Crystal & Space group & System & Method & Remark & Result & experiment \\
\hline
WMo3N4 & P-3m1 & neutral N interstitial, 32-atom cell, from the pure elements & DFT-PBE & - & formation energy 3.03 eV & - \\
orthorhombic TiGeO4 & Cmmm, #65 & (010)-oriented surface, film 9.8 angstroms in thickness & HSEsol & - & CBM depth below vacuum 6.35 eV & - \\
orthorhombic Sn2GeSi5 & Cmm2, #35 & - & DFT (r2SCAN) & - & cell length a 8.088 Å; b-axis length 8.110 Å; unit cell dimension c 5.781 Å & - \\
HfTaSe4 & P2/m & sheet, 1 layer & PBE+D3(BJ) & - & average nearest-neighbor distance 2.619 Å; thickness excluding van der Waals radii 3.276 Å; cell length a 3.576 Å; b-axis length 6.220 Å & - \\
trigonal Sn3SeTe2 & P-3m1, #164 & Cl incorporated on the Se sublattice, 1 of 4 replaced & DFT-PBEsol & doubtful & total magnetization of the cell 0.109 μB; largest on-site spin moment 0.004 μB & - \\
fcc Ag & - & - & DFT-PBEsol & - & cell volume per atom 16.6 Å³/atom & volume = 17.06 Å³/atom (diffraction) \\
monoclinic ZrSnS4 & P2/m, #10 & 2D sheet, 1 ML & DFT (LDA) & - & cleavage energy 0.27 J/m² & - \\
orthorhombic Mo2C & Pbcn, #60 & (010)-oriented surface, film 12.0 angstroms in thickness & DFT-PBEsol & - & N(E) within ~0.2 eV of EF 0.624 states/eV per atom & - \\
monoclinic GaAl3N4 & Pm, #6 & neutral vacancy on the Ga sublattice, 32-atom host supercell & DFT-PBE & - & mean outward displacement of first-shell atoms from the defect site 0.158 Å; maximum host-atom displacement Δr_max 0.175 Å & - \\
Al3GaAs4 & P-43m & - & HSEsol & doubtful: it includes the strain energy of another functional's geometry & ΔH_mix relative to AlAs (F-43m) and GaAs (F-43m) 2.314 meV/atom & - \\
tetragonal Ti2CN & P4/mmm, #123 & - & DFT-PBEsol & - & N(E) within ~0.2 eV of EF 0.306 states/eV per atom; mean Fermi velocity ⟨vF⟩ 6.123 10⁵ m/s & - \\
rhombohedral BiSbSe2Te & R3m, #160 & - & optB88-vdW & - & lowest zone-center optical phonon frequency (negative if imaginary) 46.67 cm⁻¹ & - \\
NbWMo2S8 & P1 & neutral Nb-on-Mo antisite (site 1 of 2), 24-atom cell & GFN1-xTB (tight binding) & - & N(E) within ~0.4 eV of EF 0.417 states/eV per atom & - \\
trigonal TaNbC & P3m1, #156 & (11-20)-oriented surface, film 9.3 angstroms in thickness & DFT-PBE & doubtful: it includes the strain energy of another functional's geometry & specific surface energy 3.29 J/m² & - \\
monoclinic GeSb2Se2Te2 & Cm, #8 & - & rVV10 & - & cell volume per atom 29.9 Å³/atom & - \\
B2 ScAg & Pm-3m & (110) surface, 12.2 Å film & DFT-PBE & - & average nearest-neighbor distance 2.909 Å; film thickness t from the outermost nuclear positions 9.659 Å; closest atom–atom distance 2.859 Å & - \\
ZnSiPAs & Cc & (010) surface, 3.9 Å film & HSE06@PBE & - & valence band maximum below the vacuum level 6.06 eV & - \\
trigonal HfZrSe4 & P-3m1, #164 & neutral Hf on the Zr site, 24-atom supercell, referenced to the pure elements & PET-OMat-S (machine-learned potential) & doubtful: it includes the strain energy of another functional's geometry & formation energy 0.02 eV & - \\
rhombohedral In3Al2N5 & R3m, #160 & Pb incorporated on the In sublattice (site 2 of 3), 1 of 12 replaced & DFT-PBE & - & substitution energy 2.14 eV & - \\
Sb4Se3Te3 & P-1 & I substituting for Te (3-fold site), 1 in 9 & revPBE & - & theoretical electronic gap between occupied and empty levels 0.000 eV & - \\
monoclinic Mn3Co2Ni7 & P2/m, #10 & neutral vacancy on the Ni sublattice (site 4 of 5), 24-atom host supercell & DFT (r2SCAN) & - & mean outward displacement of first-shell atoms from the defect site -0.013 Å; maximum host-atom displacement Δr_max 0.097 Å & - \\
beta-SbO2 & C2/c & (001) surface, 6.5 Å film & DFT (r2SCAN) & - & specific surface energy 1.76 J/m² & - \\
trigonal TiSnTe4 & P3m1, #156 & In incorporated on the Sn sublattice, 1 of 4 replaced & PBE+D3(BJ) & - & N(E) within ~0.4 eV of EF 0.594 states/eV per atom & - \\
trigonal Pt2Ga3 & P-3m1, #164 & - & DFT-PBE & - & N(E) within ~0.2 eV of EF 0.226 states/eV per atom & - \\